Computed values

| Compound | Space group | Case | Theory | Remark | Result | lab value |
|---|---|---|---|---|---|---|
| sinoite (Si₂N₂O) | - | - | MACE-MPA-0 (machine-learned potential) | - | cell volume per atom 12 Å³/atom | volume = 11.82 Å³/atom (diffraction) |
| LiZrNbCu intermetallic | Pmm2 | (010) face, slab thickness = 15.2 Å | r2SCAN meta-GGA | - | D(E) averaged from about 0.2 eV below to about 0.2 eV above EF 0.853 states/eV per atom | - |
| ZrTiSi2 | Pmn21 | Hf substituting for Zr, 12.5% Hf | DFT (PBE) | - | lattice constant a 3.724 angstrom; length of lattice vector b 6.765 angstrom; unit-cell parameter c 5.180 angstrom; mean dopant–neighbour distance over the 7 closest atoms 2.769 angstrom; per-atom volume change ΔV/V0 -0.237 % | - |
| alpha-Sn | Fd-3m | (001) surface, 9.8 Å film, hydrogen-capped | DFT (PBE) | - | ionisation energy 4.7 eV | - |
| In₂GaN₂As | P3m1 | (112̄0) face, slab thickness = 5.4 Å | PBE+D3(BJ) | doubtful: it includes the strain energy of another functional's geometry | surface formation energy 0.8 J m-2 | - |
| IrCoNiSi₆ (iridium cobalt nickel silicide) | Imm2 | neutral native Co interstitial, vs. pure elements, 36 atoms/cell | PET-OMat-S (machine-learned potential) | - | ΔEf -0.3 eV | - |
| Nb₄CN₃ | Fmm2 | neutral N vacancy (site 2 of 2), vs. pure elements, 24 atoms/cell | PET-OMat-S (machine-learned potential) | - | ΔEf 4.0 eV | - |
| ScNi₃ intermetallic | Pm3̄m | Ni-site Co, 16.7% Co doping | DFT-LDA | - | D(E) averaged from about 0.4 eV below to about 0.4 eV above EF 1.000 states/eV per atom; spin polarization P close to the Fermi level -49.98 %; total magnetization of the cell 2.102 μ_B; largest single-site spin moment (m_max) 1.162 μ_B | - |
| ordered HgSe₀.₅Te₀.₅ | P3m1 | - | DFT (PBEsol) | - | cell volume per atom 32 Å³/atom | - |
| CrHf₂CN₂ | P3m1 | (112̄0) face, slab thickness = 4.8 Å | DFT (PBEsol) | - | D(E) averaged from about 0.2 eV below to about 0.2 eV above EF 0.468 states/eV per atom; spin polarization P close to the Fermi level 17.92 %; largest single-site spin moment (m_max) 1.725 μ_B | - |
| α-AuTi₃ | - | (111) face, slab thickness = 11.6 Å | DFT (PBEsol) | - | E_vac − EF 4.4 eV | - |
| ordered Hf₀.₅Ti₀.₅O₂ | C2/m | (100) face, slab thickness = 5.0 Å | DFT (PBEsol) | - | surface formation energy 1.3 J m-2 | - |
| NbC (niobium carbide) | F4̄3m | neutral C vacancy, 32-atom host supercell | DFT (PBEsol) | - | D(E) averaged from about 0.4 eV below to about 0.4 eV above EF 0.541 states/eV per atom | - |
| ordered Sn₀.₅Ge₀.₂₅Si₀.₂₅ | P3m1 | (112̄0) face, H-passivated thin film, t = 6.4 Å | DFT (PBEsol) | - | calculated direct band gap 1.880 eV | - |
| Na₂AgCuI₄ (sodium silver copper iodide) | P4̄2m | - | DFT (PBE) | - | B0 18 GPa | - |
| ordered Ta₀.₅Nb₀.₅P₂ | Cm | (010) face, slab thickness = 6.6 Å | PET-OMat-S (machine-learned potential) | - | surface formation energy 1.7 J m-2 | - |
| Bi₂LaFeO₆ (bismuth lanthanum iron oxide) | R3 | - | WC | doubtful: it includes the strain energy of another functional's geometry | ΔH_mix relative to BiFeO₃ (R3c) and BiLaO₃ (R3c) 62.38 meV/atom | - |
| ordered Al₀.₂₅In₀.₇₅Se | P1 | atomically thin sheet, 2-layer | r2SCAN+D3(BJ) | doubtful | ionisation energy 5.6 eV | - |
| NbV3O8 | C222 | - | DFT (PBEsol) | - | D(E) averaged from about 0.4 eV below to about 0.4 eV above EF 0.586 states/eV per atom; spin polarization P close to the Fermi level 91.78 %; largest single-site spin moment (m_max) 1.014 μ_B | - |
| MnRuP2 | Pmc21 | (010) surface, 6.1 Å film | DFT (PBE) | - | surface formation energy 2.3 J m-2 | - |
| rutile-type WO₂ | - | (100) face, slab thickness = 10.0 Å | DFT (PBEsol) | - | surface formation energy 1.9 J m-2 | - |
| CsCl-type NiMn | - | - | DFT (PBEsol) | - | cell volume per atom 12 Å³/atom | volume = 13.23 Å³/atom (diffraction) |
| Ge₂N₂O | Cmc2₁ | - | HSE06 hybrid DFT | - | calculated bandgap energy 4.4 eV | - |
| willemite-II Si₃N₄ | - | - | DFT (PBE) | - | calculated largest Eg near the Fermi energy 4.121 eV; calculated E_LUMO − E_HOMO 4.121 eV | Si3N4 (amorphous): band gap = 5.0 eV (stoichiometric) |
| InGaAl₂Se₆ (indium gallium aluminum selenide) | R3 | neutral native In interstitial, vs. pure elements, 30 atoms/cell | MACE-MPA-0 (machine-learned potential) | - | ΔEf 0.2 eV | - |
| Al3As2Sb | Imm2 | - | DFT (PBEsol) | - | modulus of rigidity (Hill average) 35.27 GPa; isotropic Young's modulus in the Voigt–Reuss–Hill (VRH) scheme 89.66 GPa; νH 0.271; theoretical Vickers hardness (Hv, empirical model) 5.326 GPa; longitudinal wave velocity of the polycrystalline aggregate 5.351 km s⁻¹ | - |
| CuGaSSe | Cc | (010) face, slab thickness = 11.5 Å | DFT (PBEsol) | - | surface formation energy 0.4 J m-2 | - |
| CaBGeP | P4/nmm | (100) surface, 10.0 Å film | MACE-MPA-0 (machine-learned potential) | - | surface formation energy 0.6 J m-2 | - |
| GaAlWO₆ (gallium aluminum tungsten oxide) | P4̄2₁m | (100) face, slab thickness = 4.6 Å | DFT (PBE) | - | surface formation energy 0.9 J m-2 | - |
| ordered SnS₀.₅Se₀.₅ | P2₁/m | atomically thin sheet, 2-layer | PBE0@PBE | - | calculated bandgap energy 1.7 eV | - |
| fluorite-type CoSi₂ | Fm3̄m | neutral native Co interstitial, 24-atom cell, Si-rich growth conditions | DFT (PBE) | - | ΔEf 1.1 eV | - |
| Ga2AlSbAs2 | Imm2 | (010) surface, 6.3 Å film | DFT (PBE) | - | average nearest-neighbor distance ⟨dNN⟩ 2.525 angstrom; separation of the film's two opposite outermost atomic planes 4.618 angstrom; shortest interatomic contact 2.496 angstrom | - |